First-principles data

formula  symmetry  case  functional  remark  highest Γ-point phonon frequency [1/cm]  lab value
rock-salt SnAs  Fm-3m  -  r2SCAN  without LO-TO splitting  81  -
GaP  -  -  PBEsol  without LO-TO splitting  357  highest zone-centre phonon 367 cm⁻¹ (zinc blende, Raman spectroscopy)
InScAl2N4  R-3m  -  PBEsol  without LO-TO splitting  721  -
MgO  -  -  PBEsol  without LO-TO splitting  386  highest zone-centre phonon 396.5 cm⁻¹ (rocksalt, single crystal, 295 K, infrared reflectance)
YGa2  P6/mmm  (0001) biaxial strain, ε = +1.2%  PBEsol  without LO-TO splitting  262  -
CsBr2F  P4/mmm  -  PBEsol  without LO-TO splitting  275  -
half-Heusler TiPtSn  -  -  PET-OMAD-S (machine-learned potential)  without LO-TO splitting  214  -
B2 RuAl  Pm-3m  at 2.5 GPa  WC  without LO-TO splitting  326  -
Sn3Si5  P-4m2  -  PET-OMAD-S (machine-learned potential)  without LO-TO splitting  428  -
Sc2C  P-3m1  on the lattice of Ta2C  PET-OMAD-S (machine-learned potential)  without LO-TO splitting  566  -
rosiaite-type SrSb2O6  -  -  PBE  without LO-TO splitting  616  -
2H-CuYO2  -  -  PET-OMAD-S (machine-learned potential)  without LO-TO splitting  727  -
hexagonal close-packed Re  -  (0001) biaxial strain, ε = +2.4%  PBEsol  without LO-TO splitting  111  -
Al2NP  P3m1  -  PBEsol  without LO-TO splitting  644  -
FeB-type ZrSi  -  -  PBEsol  without LO-TO splitting  403  -
hexagonal VB2  -  uniaxially strained by -0.75% along [11-20]  r2SCAN  without LO-TO splitting  954  -
NaAlSi  P4/nmm  at 6 GPa  PBEsol  without LO-TO splitting  436  -
HgZnTe2  P3m1  -  PET-OMAD-S (machine-learned potential)  without LO-TO splitting  171  -
Zn4SeTe3  P-4m2  -  PET-OMAD-S (machine-learned potential)  without LO-TO splitting  208  -
GaBSb2  P-4m2  -  PET-OMAD-S (machine-learned potential)  without LO-TO splitting  516  -
TiMoC  I4_1md  -  r2SCAN  without LO-TO splitting  696  -
wurtzite AlP  P63mc  -  PBEsol  without LO-TO splitting  433  -
alpha-NiS  -  -  PBEsol  without LO-TO splitting  290  NiS (R3m): highest zone-centre phonon 370 cm⁻¹ (Raman)
Ba2ZnWO6  Fm-3m  under an applied pressure of 4 GPa  PBEsol  without LO-TO splitting  834  Ba2ZnWO6 (Fm-3m) at ambient pressure: highest zone-centre phonon 822 cm⁻¹ (powder, Raman)
rock salt MgSe  -  -  PBEsol  without LO-TO splitting  191  -
alpha-GeTe  R3m  +3% biaxial strain in the (11-20) plane, other dimensions held  CHGNet 0.3.0 (machine-learned potential)  without LO-TO splitting  80  unstrained GeTe (rhombohedral, R3m): highest zone-centre phonon 123 cm⁻¹ (A1 mode, Raman)
hexagonal LiO  -  under an applied pressure of 6 GPa  PBEsol  without LO-TO splitting  844  LiO (P63/mmc) at ambient pressure: highest zone-centre phonon 788 cm⁻¹ (powder, Raman)
LaIr2  Fd-3m  -  PBEsol  without LO-TO splitting  202  -
NiRhAl2  P4/mmm  -  PBEsol  without LO-TO splitting  360  -
RuPtAgTa  F-43m  -  PET-OMAD-S (machine-learned potential)  without LO-TO splitting  196  -
wurtzite BP  P6_3mc  (0001) biaxial strain, ε = +2%  GFN1-xTB (tight binding)  without LO-TO splitting  770  unstrained BP (zinc blende, F-43m): highest zone-centre phonon 794 cm⁻¹ (300 K, Raman scattering)
NbMoCN  P3m1  -  PBEsol  without LO-TO splitting  703  -